According to HSE06@PBE, Al5InSb6 [P31m] (+1% biaxial strain in the (0001) plane) has a theoretical minimum direct band gap of 1.343 eV. At the PBE+D3 level, AlB₃N₄ [R3m, no. 160] (pressure: 4.5 GPa) shows a theoretical minimum direct band gap of 4.051 eV. At the GW (G0W0 from PBE) level, TiSi2C3 [I-4m2] (-1% biaxial strain in the (001) plane) shows a theoretical minimum direct band gap of 1.326 eV. According to GW (G0W0 from PBE), Na2PtH6 [Fm-3m] (+2% biaxial strain in the (001) plane) has a theoretical minimum direct band gap of 6.577 eV. According to mBJ, KLi₆BiO₆ [R-3m, no. 166] has a theoretical minimum direct band gap of 2.749 eV. At the GW (G0W0 from PBE) level, TiSiC₂ [P3m1, no. 156] shows a theoretical minimum direct band gap of 1.764 eV. In the lab, SnO2 (Pbcn) shows a band gap of 3.74 eV (film, optical transmission). According to HSE06@PBE, alpha-PbO2-type tin(IV) oxide has a theoretical minimum direct band gap of 2.609 eV. According to PW91, Ba₂LaTaO₆ [C2/m, no. 12] ((001) biaxial strain, ε = -2%) has a theoretical minimum direct band gap of 3.695 eV. In experiments on unstrained C (diamond), the smallest direct gap is 7.3 eV (E0' transition). According to DFT-PBE, lonsdaleite (C) [P63/mmc] (-1% biaxial strain in the (0001) plane) has a theoretical minimum direct band gap of 5.109 eV. According to HSE06@PBE, Zn₂SnGeO₆ [R3, no. 146] ((0001) biaxial strain, ε = -1.5%) has a theoretical minimum direct band gap of 3.032 eV. At the HSE06@PBE level, SnZn₆SeTe₆ [Cm, no. 8] shows a theoretical minimum direct band gap of 1.002 eV. At the DFT (LDA) level, Al₇Ga₂P₃As₆ [Cm, no. 8] shows a theoretical minimum direct band gap of 1.595 eV. According to LAK, ordered Sn₀.₅Ge₀.₂₅Si₀.₂₅ [P3m1, no. 156] ((0001) biaxial strain, ε = -0.75%) (remark: doubtful: the gap is so narrow that the bands may be crossed or inverted) has a theoretical minimum direct band gap of 0.136 eV. Measurements on Ga3AlN4 (alloy, P63mc) find a band gap of 3.95 eV (film, 106 nm, 300 K, spectroscopic ellipsometry). According to HSE06@PBE, Ga3AlN4 [Pm] (at 5 GPa) has a theoretical minimum direct band gap of 3.953 eV. In the lab, unstrained Cu3AsS4 (Pmn21) shows a smallest direct gap of 1.44 eV (optical and photocurrent spectra). According to PBEsol0, Cu₃AsS₄ [Pmn2₁, no. 31] (+1.6% (001) biaxial strain, out-of-plane dimension fixed) has a theoretical minimum direct band gap of 1.591 eV. At the DFT-r2SCAN level, K₅AgSe₃ [P-62m, no. 189] shows a theoretical minimum direct band gap of 1.509 eV.